[MACE-MPA-0 (machine-learned potential)] NbRuBa₂O₆ [P4/mmm]: atomic volume = 14.0 Å³ per atom
[PBE] alpha-gallia [R3̄c], -0.5% biaxial strain in the (0001) plane: atomic volume = 10.0 Å³ per atom [experiment: unstrained Ga2O3 (C2/m): volume = 10.44 Å³/atom (273 K, diffraction)]
[PBEsol] Ga₄CdMgO₈ [F4̄3m], +1% uniaxial strain along [110]: atomic volume = 11.0 Å³ per atom
[PBE] Ge₃Si₃N₈ [P6̄], -3% biaxial strain in the (0001) plane: atomic volume = 11.1 Å³ per atom
[AM05] indium(II) telluride-II: atomic volume = 29.8 Å³ per atom [experiment: volume = 29.22 Å³/atom (diffraction)]
[PBEsol] ZnP4 [P41212], -1.2% uniaxial strain along [100]: atomic volume = 17.7 Å³ per atom
[r2SCAN] NbTi₃O₈ [P2/m]: atomic volume = 10.8 Å³ per atom
[r2SCAN] In3BN4 [P3m1]: atomic volume = 13.3 Å³ per atom
[PBE] SiGe₃O₈ [Immm], -1% biaxial strain in the (001) plane: atomic volume = 9.2 Å³ per atom
[AM05] Mo₅As₄ [I4/m]: atomic volume = 16.6 Å³ per atom
[vdW-DF] In₅PAs₄ [I4̄m2]: atomic volume = 30.8 Å³ per atom
[LDA] AlSc₃N₄ [I4/mmm]: atomic volume = 10.3 Å³ per atom